{"formula": "Al2In2Sb3As", "sg": "#160", "xc": "TPSS", "remark": "doubtful: it includes the strain energy of another functional's geometry", "ΔEf [eV per atom]": -0.13}
{"formula": "NbKO3", "sg": "#38", "case": "starting from the Pm structure", "measured": "formation enthalpy = -1336 kJ/mol (orthorhombic perovskite, powder, 298 K, oxide melt solution calorimetry with thermochemical cycle)", "xc": "GGA-PBEsol", "ΔEf [eV per atom]": -2.72}
{"formula": "Mg3ZnSi4As8", "sg": "P1", "xc": "PBE+D3(BJ)", "remark": "doubtful: it includes the strain energy of another functional's geometry", "ΔEf [eV per atom]": -0.23}
{"formula": "Al3Hf3C5", "sg": "#194", "xc": "GGA-PBEsol", "ΔEf [eV per atom]": -0.61}